Simulation summary

rVV10 run on triclinic C12H4I4O2S4 (P-1, #2), (100) plane strained biaxially by +0.5% finished: mean atomic volume = 16.8 Å3/atom [measured: unstrained C12H4I4O2S4 (P-1): volume 17.76 Å³/atom (300 K, diffraction)]
DFT-PBEsol run on V6RuCo (Pm-3) finished: mean atomic volume = 12.6 Å3/atom